Simulation summary

At the HSEsol level, ZrSSe (C2/m) (lattice parameters set to SnSSe values) shows a calculated smallest direct gap of 1.251 eV.
According to rev-vdW-DF2, PtPdGeSi (Pmn2$_{1}$) has a calculated band gap of 0.00 eV.
At the HSE06@PBE level, Ga4P2AsSb (Pmm2) shows a calculated smallest direct gap of 0.970 eV.
According to PBEsol, Al$_{3}$BN$_{4}$ (P-43m) (+1.2% biaxial strain parallel to (001)) has a hole mass (harmonic mean over directions) of 0.861 m_e, an energy relative to the unstrained cell of 2.766 meV/atom and a mean in-plane stress, positive in tension of 4.040 GPa.
According to MACE-MPA-0 (machine-learned potential), Li2PtO2 (Immm) has a volume of 10.9 Å³ per atom.
According to PBEsol, Ni4GeSi3 (R3) (+2.4% biaxial strain in the (0001) plane) has a density of states within about 0.2 eV of the Fermi level of 0.365 states/eV per atom, an energy relative to the unstrained cell of 9.830 meV/atom and a mean in-plane stress, positive in tension of 5.398 GPa.
According to HSE06@PBE, t-Se (+2% [11-20] uniaxial strain, lateral dimensions fixed) has a calculated smallest direct gap of 1.736 eV. Measurements on unstrained Se (P3221) find a smallest direct gap of 1.95 eV (at an unstated temperature).
At the HSE06 level, Cs$_{2}$SnGeBr$_{3}$Cl$_{3}$ (Pmmm) shows a calculated band gap of 0.45 eV.
According to PBE, Pb3Se2Te (C2/m) (+2% biaxial strain in the (001) plane) has a volume of 32.4 Å³ per atom.
According to PET-MAD-S 1.6 (machine-learned potential), BaAlGe (P-6m2) has a formation energy of -0.59 eV per atom.
At the PBEsol level, Al5B2As7 (R3m) shows a calculated band gap of 0.35 eV.
At the optB88-vdW level, ordered MoSe$_{1.5}$Te$_{0.5}$ (P3m1) shows a calculated smallest direct gap of 0.888 eV. When MoSe1.5Te0.5 (alloy, P63/mmc) is measured, the optical gap is 1.42 eV (1 layer, photoluminescence peak).
According to PET-OMat-S (machine-learned potential), Mn$_{5}$FeGe$_{2}$ (Amm2) (strained +4.5% in shear between [100] and [010]) has an energy relative to the unstrained cell of 2.247 meV/atom and a shear stress of 1.344 GPa.
At the PBEsol level, B2 NiMn shows a volume of 11.5 Å³ per atom. Measurements on NiMn (Pm-3m) find a volume of 13.23 Å³/atom (diffraction).
According to RPBE, ordered Ir$_{2}$Si$_{0.5}$Ge$_{0.5}$ (P-6m2) has a density of states within about 0.2 eV of the Fermi level of 0.517 states/eV per atom.
According to PW91, Sc$_{2}$GaAlO$_{6}$ (P-6m2) (-1.2% biaxial strain parallel to (0001)) has a mean electron effective mass of 0.56 electron masses.